DFT results

## Sr<sub>2</sub>Pt<sub>4</sub>AgSb<sub>3</sub> in P-4m2, -3% uniaxial strain along [001]
r2SCAN meta-GGA results
remark: doubtful
average DOS within approximately ±0.2 eV of the Fermi level: 0.351 states/eV per atom

## Zn<sub>3</sub>Ge in P6<sub>3</sub>/mmc, on the lattice of Cu3Ge
DFT (PBEsol) results
average DOS within approximately ±0.2 eV of the Fermi level: 0.326 states/eV per atom

## Sc<sub>5</sub>PSe<sub>4</sub> in I4/m, -1.6% uniaxial strain along [100]
vdW-DF-cx results
average DOS within approximately ±0.2 eV of the Fermi level: 0.500 states/eV per atom

## L12 NbRu<sub>3</sub>
DFT (PBEsol) results
average DOS within approximately ±0.2 eV of the Fermi level: 1.107 states/eV per atom
avg. Fermi velocity v<sub>F</sub>: 4.841 10⁵ m/s

## RbMnAs in P4/nmm
BEEF-vdW results
remark: doubtful: this method may have relaxed the cell to another structure than the given one
average DOS within approximately ±0.2 eV of the Fermi level: 0.347 states/eV per atom
largest local spin magnetic moment μ<sub>spin</sub>: 3.717 μ_B
lab value: ordered moment = 4.05 μB (powder, for Mn, 10.6 K, neutron diffraction)

## MnReB8 in P2/m, on the lattice of MnFeB8
HSEsol results
average DOS within approximately ±0.2 eV of the Fermi level: 0.122 states/eV per atom
spin polarisation of the electronic states near the Fermi level: -16.27 %
largest local spin magnetic moment μ<sub>spin</sub>: 0.680 μ_B

## Ti<sub>2</sub>Cu<sub>3</sub> in I4/mmm, +1% biaxial strain in the (001) plane, other dimensions held
DFT (PBEsol) results
average DOS within approximately ±0.2 eV of the Fermi level: 0.939 states/eV per atom
spin polarisation of the electronic states near the Fermi level: -1.91 %
largest local spin magnetic moment μ<sub>spin</sub>: 0.261 μ_B
strain energy per atom: 2.592 meV per atom
half-trace of the in-plane stress tensor (compression negative): 3.069 GPa

## Nb<sub>2</sub>Co in P-3m1
DFT (PBEsol) results
average DOS within approximately ±0.2 eV of the Fermi level: 0.898 states/eV per atom
spin polarisation of the electronic states near the Fermi level: 29.73 %
largest local spin magnetic moment μ<sub>spin</sub>: 0.961 μ_B

## Zr<sub>3</sub>FeSe<sub>6</sub> in R-3
DFT (PBEsol) results
average DOS within approximately ±0.2 eV of the Fermi level: 0.594 states/eV per atom
spin polarisation of the electronic states near the Fermi level: -50.30 %
largest local spin magnetic moment μ<sub>spin</sub>: 2.607 μ_B

## Mn<sub>5</sub>Ni in Amm2, +3% uniaxial strain along [010], other dimensions held
BEEF-vdW results
average DOS within approximately ±0.2 eV of the Fermi level: 1.391 states/eV per atom

## MgCuSSe in R3m
r²SCAN+SOC results
average DOS within approximately ±0.2 eV of the Fermi level: 0.613 states/eV per atom

## Y<sub>2</sub>SbO<sub>2</sub> in I4/mmm
BEEF-vdW results
average DOS within approximately ±0.2 eV of the Fermi level: 0.139 states/eV per atom